Simulation summary

Crystal, Space group, Theory, Heat of formation [eV per atom], expt.
Sr2FeTiO6, Fm-3m, r²SCAN+U, -2.8, -
cesium iron oxide CsFeO2, "Cc, no. 9", PBE+U, -1.8, -
hilgardite-1A (Ca2B5O9Cl·H2O), "P1, no. 1", r2SCAN, -2.6, -
UAsTe, "I4/mmm, no. 139", r²SCAN+rVV10, -1.0, -
La2GeI2, "R-3m, no. 166", r²SCAN+rVV10, -1.5, -
V2CsOSe2, "P4/mmm, no. 123", r²SCAN+rVV10, -1.7, -
NiAs-type MoN, P63/mmc, PBE, -0.4, MoN (phase not stated): formation enthalpy = -70 kJ/mol
C2N4S2, "C2/m, no. 12", r²SCAN+D3, 0.4, -
CsThPaSe5, Amm2, r²SCAN+rVV10, -1.7, -
NaNbO2F2, P21/c, r2SCAN, -3.1, -
cesium potassium sodium fluoride Cs6K20NaF27, "Fm-3m, no. 225", HSE06, -2.7, -
intermetallic HfPd, "Pm-3m, no. 221", PBE, -0.6, HfPd (Cmcm): formation enthalpy = -134.8 kJ/mol (high-temperature mixing calorimetry at 1400 K)
CsTlAg2Te2, P-3m1, r²SCAN+rVV10, -0.5, -
iron tantalum telluride FeTa4Te4, "Cccm, no. 66", r²SCAN+rVV10, -0.4, -
chromium oxide Cr2O3, "Pn-3m, no. 224", r²SCAN+U, -1.9, Cr2O3 (R-3c): formation enthalpy = -1139.7 kJ/mol (298 K)
ferroelectric alpha-ZnK2Br4, "P21, no. 4", HSEsol, -1.5, -
lithium lanthanum gold oxide LiLaAu2O5, "P1, no. 1", r2SCAN, -1.5, -
intermetallic Ca2Pt2Hg, "Immm, no. 71", r2SCAN, -0.9, -
Ti3Pb, P63/mmc, r2SCAN, -0.1, -
Ba3(BO3)As, P63/mmc, PBE, -2.3, -
Mn4KAsSe3, "Amm2, no. 38", HSE06, -1.0, -
rubidium palladium gold chloride RbPdAuCl4, "P21/m, no. 11", r2SCAN, -1.0, -
potassium lanthanum oxide KLaO2, "P63/mmc, no. 194", r²SCAN+rVV10, -2.9, -
potassium copper tantalum selenide K2CuTaSe4, "Fddd, no. 70", r²SCAN+rVV10, -1.1, -
CoCu2YBa2O7, "Pmmm, no. 47", r2SCAN, -2.1, -
intermetallic Li2Rh3, "Pnma, no. 62", r²SCAN+rVV10, 0.0, -
scandium rhodium gold boride Sc2Rh5AuB2, "P4/mmm, no. 123", r2SCAN, -0.7, -
Li3Co2(PO4)(P2O7), C2, r²SCAN+U, -2.3, -
intermetallic YAgSn, "P63mc, no. 186", r2SCAN, -0.7, -
lithium cobalt manganese oxide LiCo2Mn3O8, "C2/m, no. 12", r2SCAN, -1.9, -
sodium gadolinium fluoride NaGd2F7, "C2/m, no. 12", PBE, -3.7, -
tin chloride SnCl2, "P31m, no. 157", r²SCAN+rVV10, -1.2, SnCl2 (Pnma): formation enthalpy = -325 kJ/mol (298 K)